Calculations on NaCuFe2Se4 (P21) with r2SCAN yield a V/N of 23.5 Å³ per atom. With r2SCAN+rVV10, we obtain for HfClF3 (Fmmm, #69) a V/N of 18.0 Å³ per atom. Calculations on CsAlCl4 (I4/mcm) with r2SCAN+rVV10 yield a V/N of 33.5 Å³ per atom. Experimentally, CsAlCl4 (Pnma) has a volume of 32.35 Å³/atom (diffraction). With PBEsol, we obtain for RbMn2AsPo (I4mm, #107) a V/N of 26.0 Å³ per atom. With PBE, we obtain for Ga2(HPO3)3 (P1, #1) a V/N of 16.9 Å³ per atom. In experiments on Ga2(HPO3)3 (P63/m), the volume is 11.55 Å³/atom (diffraction). Calculations on Be13Sb (Fm-3c) with r2SCAN+rVV10 yield a V/N of 9.6 Å³ per atom. With r2SCAN+rVV10, we obtain for thallium magnesium chloride (TlMgCl3) (Pnma, #62) a V/N of 24.1 Å³ per atom. Calculations on KGdSiTe4 (P2_1, #4) with r2SCAN+rVV10 yield a V/N of 34.4 Å³ per atom. Calculations on Mn2Ni2Sb (P3m1) with r2SCAN yield a V/N of 15.3 Å³ per atom. With PBE, we obtain for Nb4SiB4 (Immm, #71) a V/N of 11.6 Å³ per atom. With r2SCAN+rVV10, we obtain for Tl3BO3 (P6_3/m, #176) a V/N of 19.3 Å³ per atom. As measured, Tl3BO3 (P63/m) has a volume of 20.09 Å³/atom (diffraction). With r2SCAN, we obtain for GeReO4 (I41md) a V/N of 10.3 Å³ per atom. Calculations on europium scandium fluoride (EuScF6) (Fm-3m, #225) with r2SCAN yield a V/N of 19.2 Å³ per atom. Calculations on KIr2Si2 (I4/mmm) with r2SCAN yield a V/N of 18.5 Å³ per atom. With PBE, we obtain for Cs2CuAlCl6 (C2) a V/N of 41.7 Å³ per atom. With HSE06, we obtain for Rb2NaYbF6 (Fm-3m) a V/N of 17.5 Å³ per atom.